First-principles data

At the r²SCAN level, CuNiF4 [P-421m] shows a theoretical band gap Eg of 0.83 eV. According to HSE, hexagonal LaBeBO4 [P6_3] has a theoretical band gap Eg of 5.99 eV. According to r²SCAN, monoclinic lithium magnesium orthosilicate [P2/m] has a theoretical band gap Eg of 5.91 eV. According to HSE, monoclinic CsCu2Sc3Te6 [C2/m] has a theoretical band gap Eg of 0.64 eV. At the HSE level, orthorhombic Ca2HfTe4 [Cmmm] shows a theoretical band gap Eg of 1.13 eV. At the r²SCAN+U level, monoclinic OsVF8 [C2/m] shows a theoretical band gap Eg of 0.63 eV. At the r²SCAN level, Mn4GeSe2 [I4/mmm] shows a theoretical band gap Eg of 0.88 eV. At the r²SCANh level, cubic LiMgP [P-43m] shows a theoretical band gap Eg of 2.47 eV. Measurements on LiMgP (cubic MgAgAs type (C1b, half-Heusler), F-43m) find a band gap of 2.3 eV (powder, 300 K, UV-Vis diffuse reflectance).